At the r²SCAN level, RbKPd2F6 [Pmma] shows a volume of 15.7 Å³/atom.

According to r²SCAN, copper(I) sulfide [No. 90] has a volume of 17.2 Å³/atom. As measured, Cu2S (P43212) has a volume of 15.02 Å³/atom (diffraction).

At the r²SCAN level, Na<sub>7</sub>(CO<sub>3</sub>)<sub>2</sub>F<sub>3</sub> [No. 174] shows a volume of 12.3 Å³/atom.

According to r²SCAN+U, Rb<sub>3</sub>U<sub>4</sub>O<sub>13</sub> [No. 63] has a volume of 15.7 Å³/atom.

According to PBE, BeH(BH<sub>4</sub>) [No. 4] has a volume of 11.5 Å³/atom.

At the r²SCAN level, MgTaNb [No. 129] shows a volume of 19.5 Å³/atom.

According to HSE06, bismuth oxyfluoride [No. 62] has a volume of 14.9 Å³/atom. In the lab, BiOF (P4/nmm) shows a volume of 14.66 Å³/atom (diffraction).

According to r²SCAN, Mn<sub>3</sub>HgB [No. 221] has a volume of 14.0 Å³/atom.

According to r²SCAN+rVV10, Zr<sub>2</sub>I<sub>3</sub>Cl [No. 11] has a volume of 29.8 Å³/atom.

According to r²SCAN, KMn2AsTe [I4mm] has a volume of 26.7 Å³/atom.

According to r²SCAN, Sr<sub>2</sub>V<sub>2</sub>O<sub>5</sub> [No. 123] has a volume of 12.6 Å³/atom.

According to r²SCAN+U, rhombohedral calcium uranate has a volume of 12.7 Å³/atom.

At the r²SCAN+rVV10 level, AgSnBr<sub>3</sub> [No. 161] shows a volume of 31.1 Å³/atom.

According to PBE, rhenium dioxide [No. 140] has a volume of 10.0 Å³/atom. Measurements on ReO2 (Pbcn) find a volume of 10.41 Å³/atom (diffraction).

According to r²SCAN, chalcopyrite zinc silicon arsenide has a volume of 21.5 Å³/atom.

At the r²SCAN level, CuFe(CO<sub>3</sub>)<sub>2</sub> [No. 148] shows a volume of 9.4 Å³/atom.

According to r²SCAN+U, FeZrCl<sub>6</sub> [No. 15] has a volume of 27.1 Å³/atom. In the lab, FeZrCl6 (P-31c) shows a volume of 25.20 Å³/atom (diffraction).

According to r²SCAN+rVV10, CsZrCl<sub>3</sub> [No. 194] has a volume of 28.3 Å³/atom.

According to r²SCAN, AgNiAsO<sub>4</sub> [No. 148] has a volume of 13.4 Å³/atom.

At the r²SCAN level, ThFeC [No. 131] shows a volume of 17.4 Å³/atom.

According to r²SCAN, Er<sub>5</sub>Si<sub>3</sub> [No. 193] has a volume of 23.5 Å³/atom.

According to r²SCAN, KScW2O8 [C2/c] has a volume of 12.4 Å³/atom.

At the r²SCAN+rVV10 level, Ti<sub>4</sub>Ta<sub>5</sub>C<sub>8</sub>F<sub>2</sub> [No. 156] shows a volume of 11.2 Å³/atom.

According to r²SCAN, Sr2HfTiO6 [I4/m] has a volume of 12.8 Å³/atom.

At the r²SCAN level, Sr<sub>2</sub>La<sub>2</sub>Fe<sub>4</sub>O<sub>11</sub> [No. 123] shows a volume of 12.6 Å³/atom.

At the r²SCAN+rVV10 level, LiBeBN2 [I-4m2] shows a volume of 9.4 Å³/atom.

At the r²SCAN level, Ca2Y2BeN4 [I4/mmm] shows a volume of 14.4 Å³/atom.

At the r²SCAN level, MoAlSi [No. 151] shows a volume of 14.2 Å³/atom.

According to HSE06, rubidium oxalate [No. 55] has a volume of 16.5 Å³/atom. Experimentally, it has a volume of 16.09 Å³/atom (diffraction).

At the r²SCAN+U level, Ni<sub>3</sub>O<sub>3</sub>F [No. 166] shows a volume of 10.4 Å³/atom.

According to r²SCAN, BaNi<sub>3</sub>O<sub>6</sub> [No. 162] has a volume of 12.8 Å³/atom.

According to r²SCAN, melilite-type Ba<sub>2</sub>MnSi<sub>2</sub>O<sub>7</sub> has a volume of 15.6 Å³/atom.